Simulation summary

According to LAK, ZrFe$_4$Al$_8$ (I4/mmm) (spin-unpolarized) (remark: doubtful: the average over energy may be far from the value at the Fermi level itself, and can even change the other way) has an electronic DOS in a window of about ±0.4 eV centered on the Fermi energy of 0.874 states/eV per atom. According to GGA-PBE, ordered Ge$_{0.125}$Si$_{0.875}$C (R3m) ((0001)-plane biaxial strain: +1.6%, cell clamped out of plane) has a hole effective mass (harmonic mean over directions) of 0.629 mₑ, an E$_{strained}$ − E$_{unstrained}$ of 9.405 meV per atom and an avg. in-plane stress (+ = tension) of 8.488 GPa. At the r²SCAN level, Fe$_2$PtNi (Pmm2) (-1% biaxial strain parallel to (010)) shows a magnetic moment of 1.73 μB per atom. At the PBE+D3(BJ) level, VW2MoS8 (P3m1) (at 1 GPa) shows a unit-cell parameter a of 3.140 Å, a cell parameter along the c axis of 23.63 Å, a density ρ of 6.344 g/cm³, an avg. NN distance r$_{NN}$ of 2.385 Å, a minimum distance from S to its nearest neighbors of 2.338 Å and a longest S bond length in the first coordination shell of 2.403 Å. According to LDA, alpha-SeBr (at 4 GPa) has a hole effective mass (harmonic mean over directions) of 0.374 mₑ. According to GGA-PBE, PbSi$_5$C$_3$Ge$_3$ (P3m1) ([1$\bar{1}$00] axis strained uniaxially by +2.25%) has a calculated energy gap of 0.00 eV. According to GGA-PBEsol, MnIr$_3$ (Cmcm) (+2% biaxial strain parallel to (001)) has a volume per atom of 13.7 Å³ per atom. In experiments on MnSi (P213), the volume is 11.82 Å³/atom (diffraction). According to GGA-PBEsol, MnSi (F$\bar{4}$3m) has a volume per atom of 18.8 Å³ per atom. According to GGA-PBE, ordered SnSe$_{0.5}$Te$_{0.5}$ (P$\bar{6}$m2) has a calculated energy gap of 0.00 eV. According to GGA-PBE, ordered Hg$_{0.5}$Cd$_{0.5}$Se (P3m1) (at 1 GPa) has a unit-cell parameter a of 4.373 Å, a cell parameter along the c axis of 7.143 Å, a density ρ of 6.610 g/cm³, an avg. NN distance r$_{NN}$ of 2.672 Å, a minimum distance from Cd to its nearest neighbors of 2.665 Å and a longest Cd bond length in the first coordination shell of 2.671 Å. At the GGA-PBEsol level, ordered In$_{0.5}$Ga$_{0.5}$N (P$\bar{4}$m2) shows a volume per atom of 13.3 Å³ per atom. Experiment gives LaGaO3 (Pnma) a volume of 11.74 Å³/atom (diffraction). At the vdW-DF-cx level, LaGaO3 (Pm-3m) shows a volume per atom of 11.8 Å³ per atom. According to SevenNet-l3i5 (machine-learned potential), CuFe$_5$Se$_6$ (P$\bar{3}$m1) ([11$\bar{2}$0] axis strained uniaxially by -3%) has a volume per atom of 16.1 Å³ per atom. At the LDA+U level, SrCaTi2O6 (P4/mmm) (on the lattice of SrCaZr2O6) (remark: doubtful) shows a hole effective mass (harmonic mean over directions) of 1.287 mₑ. According to HSE06@PBE, AgP$_2$SbSe$_6$ (C2) has a calculated direct band gap of 1.729 eV. At the PET-OMAD-S (machine-learned potential) level, ordered Ga$_{0.25}$Al$_{0.75}$As (Cc) shows an energy relative to the Cm ordering with 42% unlike pairs of 0.001 meV per atom.